Computed values

With rev-vdW-DF2, we obtain for SiSn (space group Iba2) a near-Fermi-level density of states (DOS, window half-width ≈ 0.2 eV) of 0.210 states/eV per atom.

With rMS-RPBEl, we obtain for AgGaSe₂ (space group R3̄m, No. 166) a near-Fermi-level density of states (DOS, window half-width ≈ 0.2 eV) of 0.313 states/eV per atom and a Fermi-surface average of vF of 4.581 10⁵ m/s.

Calculations on TiZrInGa (space group P4mm, No. 99) with DFT-PBEsol yield a formation enthalpy of -0.42 eV atom⁻¹.

Calculations on ZrVCSi (space group P3̄m1, No. 164) with PET-OMAD-S (machine-learned potential) yield a B0 of 172 GPa.

With HSE03, we obtain for Nb3FeRh2 (space group P4/mmm) a magnetic moment per atom of 0.42 μB/atom.

With DFT-PBEsol, we obtain for NiNbAl₂ (space group P4/mmm, No. 123) an elastic-constant Debye temperature TD of 525.6 K.

With DFT (LDA), we obtain for NaZnCdAlSe₃S (space group P1, No. 1) a NaCd₂AlSe₃S–NaZn₂AlSe₃S mixing energy (Cm endmembers as reference) of -4.263 meV/atom.

With OFR2, we obtain for AgCu₂Cl₄ (space group I4̄, No. 82) a near-Fermi-level density of states (DOS, window half-width ≈ 0.2 eV) of 1.069 states/eV per atom.

With r²SCANh, we obtain for Ba₄Zr₃PbO₁₂ (space group Im3̄m, No. 229) a computed band-gap energy of 3.77 eV.

With vdW-DF3-opt2, we obtain for In3AlP4 (space group I-42m) a computed smallest direct gap of 1.023 eV. Experiment gives In3AlP4 (alloy, P63mc) a band gap of 2.05 eV (nanostructure, 300 K, cathodoluminescence).

With DFT-PBEsol, we obtain for Cu₂ZnSiO₄ (space group C2/m, No. 12) a transverse sound velocity vt of the polycrystalline aggregate of 3.287 km s⁻¹ and an elastic-constant Debye temperature TD of 503.9 K.

With SevenNet-0 (machine-learned potential), we obtain for TaMoCo6 (space group P-6m2) an average volume per atom of 11.8 Å^3/atom.